r2SCAN meta-GGA predicts that a Ni substitutional on Au (Ni_Au) in AuCa2Sr (P4/mmm) (site fraction 1/8) has a mean density of states in a window of roughly ±0.4 eV centred on EF of 0.831 states/eV per atom.
r2SCAN meta-GGA gives a neutral missing Mg atom (v_Mg) (10-fold site) in Al4BaMg8 (I4/mmm) (52-atom simulation cell) a mean density of states in a window of roughly ±0.4 eV centred on EF of 0.380 states/eV per atom.
HSE06 hybrid DFT predicts that a Zr substitutional on Hf (Zr_Hf) in C5HfTi4 (R-3m) (site fraction 1/4) has a mean density of states in a window of roughly ±0.4 eV centred on EF of 0.103 states/eV per atom.
optB88-vdW gives Ni10Sn3 (P63/m) a mean density of states in a window of roughly ±0.4 eV centred on EF of 1.151 states/eV per atom.
SCAN+rVV10 gives a neutral Au antisite on the Zr site (Au_Zr) (13-fold site) in AuSn2Zr6 (P31m) (27-atom simulation cell) a mean density of states in a window of roughly ±0.4 eV centred on EF of 0.902 states/eV per atom.
HSE06 hybrid DFT gives TaTi4W13 (Cm) (intermediate pair configuration) a mean density of states in a window of roughly ±0.4 eV centred on EF of 0.626 states/eV per atom.
rMS-RPBEl gives Zr2Ni2Au (P4/mbm) a mean density of states in a window of roughly ±0.4 eV centred on EF of 0.681 states/eV per atom.
OFR2 gives Ge2PSc6Te3 (C2/m) a mean density of states in a window of roughly ±0.4 eV centred on EF of 0.288 states/eV per atom.
DFT-LDA predicts that a neutral Sn antisite on the Ge site (Sn_Ge) in Cu2GeLa2Sn (P-6m2) (24-atom simulation cell) has a mean density of states in a window of roughly ±0.4 eV centred on EF of 0.543 states/eV per atom.
DFT (PBEsol) gives Ga5Sr2Zn3 (P-4m2) (remark: doubtful) a mean density of states in a window of roughly ±0.4 eV centred on EF of 0.317 states/eV per atom.
DFT (PBEsol) predicts that a Ge substitutional on Pd (Ge_Pd) (site 1 of 2) in D022 NbPd3 (I4/mmm) (6.67% Ge-doped) has a mean density of states in a window of roughly ±0.4 eV centred on EF of 0.550 states/eV per atom.
HSE06 hybrid DFT predicts that Al6CaPt4 (P-6m2) has a mean density of states in a window of roughly ±0.4 eV centred on EF of 0.296 states/eV per atom.
DFT (PBEsol) gives Au2Ga2Y (I4/mmm) a mean density of states in a window of roughly ±0.4 eV centred on EF of 0.446 states/eV per atom.
r²SCAN+SOC gives MoS4Sn3Te4 (Cm) a mean density of states in a window of roughly ±0.4 eV centred on EF of 0.463 states/eV per atom.
WC predicts that a Cu substitutional on Fe (Cu_Fe) in Fe2In3Sr (Cmcm) (site fraction 1/8) (remark: not the ground state) has a mean density of states in a window of roughly ±0.4 eV centred on EF of 0.845 states/eV per atom, a degree of spin polarisation around EF of -50.77 %, a total spin magnetic moment of the cell of 17.13 μB and a maximum atom-resolved spin moment of 2.608 μB.
r²SCAN+SOC predicts that a Pb substitutional on Si (Pb_Si) (4-fold site) in AlCa2Ni4Si3 (C222) (site fraction 1/9) has a mean density of states in a window of roughly ±0.4 eV centred on EF of 0.593 states/eV per atom.
DFT (PBEsol) predicts that Cd substituting for Cu in LaCuO3 (R-3c) (25% Cd) has a mean density of states in a window of roughly ±0.4 eV centred on EF of 0.282 states/eV per atom.
DFT (PBEsol) predicts that Fe substituting for Ru in Ta3Ru (Pm-3n) (1 in 8) has a mean density of states in a window of roughly ±0.4 eV centred on EF of 0.642 states/eV per atom.
DFT (PBEsol) predicts that a neutral Ge antisite on the Te site (Ge_Te) (site 2 of 2) in GaGe3Te4Y8 (R-3m) (32-atom simulation cell) has a mean density of states in a window of roughly ±0.4 eV centred on EF of 0.504 states/eV per atom.
LAK gives AsLiMn (P4/nmm) a mean density of states in a window of roughly ±0.4 eV centred on EF of 0.014 states/eV per atom and a maximum atom-resolved spin moment of 3.971 μB. In the lab, it shows an ordered moment of 3.72 μB (for Mn, at 1.6 K, by neutron diffraction, on a powder).
HSE06 hybrid DFT gives Ba3Cu2O9Ru (P-3m1) a mean density of states in a window of roughly ±0.4 eV centred on EF of 0.239 states/eV per atom, a degree of spin polarisation around EF of 63.64 % and a maximum atom-resolved spin moment of 1.041 μB.
HSE06 hybrid DFT gives Ag4IrPt11 (Ama2) (well-separated dopants) a mean density of states in a window of roughly ±0.4 eV centred on EF of 0.589 states/eV per atom.
optB86b-vdW+U predicts that Hf3Te2 (I4/mmm) has a mean density of states in a window of roughly ±0.4 eV centred on EF of 0.666 states/eV per atom.
LAK predicts that Cd substituting for Sn in Cu5Sn (F-43m) (1 in 4) has a mean density of states in a window of roughly ±0.4 eV centred on EF of 0.360 states/eV per atom.